Zn$_8$Cu$_{16}$Ge$_7$TeS$_{32}$ in P$\bar{4}$ by DFT (r2SCAN) => density 4.42 g/cm³, energy above competing phases 35 meV/atom, cohesive energy 3.62 eV/atom
Al$_2$BeSiP$_4$ in I$\bar{4}$2m by DFT (r2SCAN) => energy of formation -0.57 eV per atom
GeSe in P213 by DFT (r2SCAN) => net moment 0.00 μB per atom
Pa$_3$P$_4$ in I$\bar{4}$3d, (100) facet by DFT (r2SCAN) => surface energy 1.41 J/m²
InMg$_2$LiO$_4$ in I4/mmm by r²SCAN+rVV10 => bulk modulus 151 GPa
KWO3 in Pm-3m, (310) surface by DFT (r2SCAN) => surface energy 1.18 J/m²
monoclinic Pt$_3$Si, (11$\bar{1}$) facet by DFT (r2SCAN) => work function 5.31 eV
Mg2B3C3 in P63/mcm by DFT (r2SCAN) => shear modulus 138 GPa, Young's modulus 331 GPa
AlMgCaPN$_4$ in P3$_1$ by DD-r²SCANH => excess of the least direct gap over the band gap by DD-r2SCANH 0.20 eV
Hf$_9$Y$_{20}$N$_{32}$ in Cm by HSE06 (on a learned potential's structures, which DFT didn't relax again where its forces were small, with any size correction from that potential's own relaxations, and in HSE06's lattice) => migration barrier for interstitial Cu along the easiest path, by HSE06 5.97 eV
Pt$_6$Ir$_2$WNb$_3$ in Pmm2, (113) facet by DFT (r2SCAN) => surface energy 2.52 J/m²
HfIn$_2$Se$_3$ in C2/m by r²SCAN+rVV10 => calculated band gap 0.77 eV
Na5CuP2 in P63/mmc by DD-r²SCANH with spin-orbit coupling => excess of the least direct gap over the band gap by DD-r2SCANH 0.04 eV
Ga2TeSe in R3m by HSE06+D3 => net moment 0.00 μB per atom
CaHf4O9 in P1, no spin by DFT (r2SCAN) => volume 11.9 Å³ per atom
CoFe$_3$N in Pm$\bar{3}$m by DFT (r2SCAN) => net moment 1.98 μB per atom
CuNaO$_2$ in C2/m by DFT (PBEsol) => density 4.26 g/cm³, energy above competing phases -70 meV/atom
Pd$_2$La$_3$CsTe$_3$ in P$\bar{3}$m1 by r²SCAN+rVV10 => energy of formation -1.42 eV per atom
Sn$_2$Cs$_2$O$_3$ in R$\bar{3}$m by DFT (r2SCAN) => density 4.97 g/cm³, energy above competing phases 22 meV/atom, cohesive energy 3.88 eV/atom [lab value: Sn2Cs2O3 (orthorhombic, Pnma): density = 4.84 g/cm³]
Nb3W2Si3C in P4/mmm, (001) surface by r²SCAN+rVV10 => surface energy 1.87 J/m²
LiBC in P6$_3$/mmc, (0001) facet, slab: large by the study of adsorption in HSE06+D4 (starting from r²SCAN's structures) => adsorption energy of H by HSE06+D4 0.35 eV
FeW$_3$B$_3$ in Cmcm, (130) facet by DFT (r2SCAN) => work function 4.89 eV
Sr5Nb4O15 in P-3c1 by DFT (r2SCAN) => calculated band gap 3.42 eV [lab value: band gap = 4.04 eV (powder, diffuse reflectance onset)]
wolframite-type MoNiO$_4$, (010) facet by DFT (r2SCAN) => ionization potential 6.40 eV